formula	space group	case	method	remark	result	lab value
AuAgRaGeS₄	P2₁	-	HSE06	-	calculated band gap 2.1 eV	-
ordered Ga₀.₇₅Al₀.₂₅N	Cmc2₁	-	r²SCAN+rVV10	-	volume 11 Å³ per atom	-
V₂Cd₃O₈	P4₃32	-	r²SCAN+U	-	formation energy -2.0 eV per atom	-
ZnCu₂SiS₄	C2/m	-	r²SCAN+rVV10	-	volume 18 Å³ per atom	ZnCu2SiS4 (Pmn21): volume = 18.26 Å³/atom (296 K, diffraction)
ZnS2	Pa-3	(100) surface	r2SCAN	-	surface energy 0.3 J/m²	-
TcHfY₆Si₈O₂₈	P1	-	r2SCAN	the magnetic order is undecided	magnetic moment 0.1 μB per atom	-
Sr₄SiTeSe	I2₁2₁2₁	-	r²SCAN+rVV10	-	formation energy -1.4 eV per atom	-
LiCu4Ge	F-43m	-	PBEsol	-	magnetic moment 0.0 μB per atom	-
Mn₂ThB₂C(110)	I4/mmm	-	r2SCAN	-	surface energy 1.7 J/m²	-
AlCoSr₂O₆	Fm3̄m	neutral oxygen vacancy (V_{O}), O-rich regime	r2SCAN	-	formation energy 0.3 eV	-
PtScP	Pnma	-	r2SCAN	-	density 9.50 g/cm³; energy above competing phases -10 meV/atom; cohesive energy 5.72 eV/atom; states at Fermi level 0.05 per eV per atom	-
ordered Hg₀.₅Cd₀.₅Te₀.₂₅Se₀.₇₅	C2	-	r²SCAN+rVV10	-	formation energy -0.4 eV per atom	-
BiLaO₃	Pnma	-	HSE06	-	formation energy -2.2 eV per atom	-
Fe₇Zn₂O₁₂	I4₁/amd	-	r²SCAN+U	-	calculated least direct gap 1.83 eV	-
Al₂FeLi₃O₆	I4̄2d	-	r²SCAN+U	-	magnetic moment 0.0 μB per atom	-
In₁₂ZnEuSe₇S₇	P1	-	r²SCAN+rVV10	the magnetic order is undecided	magnetic moment 0.2 μB per atom	-
Pd₄₃Se₆	Cmm2	-	r²SCAN+rVV10	-	calculated band gap 0.0 eV	-
Ni₁₂Sc₂P₇(123̄1)	P6̄	-	RPBE	-	adsorption energy of C by RPBE 2.65 eV; adsorption energy of O by RPBE -0.46 eV; adsorption energy of C less that of O by RPBE 3.11 eV	-
VTiCN	R3m	-	r2SCAN	-	formation energy -1.2 eV per atom	-
Pt₃Li₂P	R3̄m	-	r2SCAN	-	density 11.51 g/cm³; energy above competing phases 51 meV/atom; cohesive energy 4.63 eV/atom; states at Fermi level 0.33 per eV per atom	-
Ta₆C₅(131)	C2/m	-	the study of adsorption in BEEF-vdW (on RPBE's structures)	-	spread of the adsorption energy of O over BEEF-vdW's ensemble 0.42 eV	-
ScSiSe	P4/nmm	-	r²SCAN+rVV10	-	volume 19 Å³ per atom	-
Nb₃Sc₁₁O₂₄	P1	-	r2SCAN	-	magnetic moment 0.0 μB per atom	-
V₂Cr₂AlLiO₈	Imm2	-	r²SCAN+U	-	largest atomic moment 2.35 μB; magnetisation 0.17 T; lead of parallel spins over the best other order -60 meV per magnetic atom	-
LuPb₅KO₁₂	C2/m	-	r²SCAN+rVV10	-	bulk modulus 66 GPa	-
SnCdSe₂	Cmc2₁	-	r2SCAN	-	calculated least direct gap 1.51 eV	-
Sc₆Na₂S₉	P3̄1m	-	r2SCAN	-	formation energy -2.1 eV per atom	-
Cs₂Hg₂I₄Br₂·H₂O	Pc	-	r²SCAN+rVV10	-	volume 33 Å³ per atom	volume = 34.30 Å³/atom (296 K, diffraction)
La₂O₃	C2/m	-	r2SCAN	-	volume 20 Å³ per atom	La2O3 (Ia-3): volume = 18.62 Å³/atom (diffraction)
PaSr₂N₃	C2/m	-	r²SCANh	-	calculated least direct gap 2.35 eV; calculated band gap with spin-orbit coupling 2.12 eV; density 7.20 g/cm³; energy above competing phases -118 meV/atom	-
Ni₅Li₂O₆	R3̄m	-	r²SCAN+U+rVV10	-	volume 9 Å³ per atom	-
NbAlBr₈	Cmcm	-	HSE06	-	calculated least direct gap 2.47 eV; calculated band gap with spin-orbit coupling 2.40 eV	-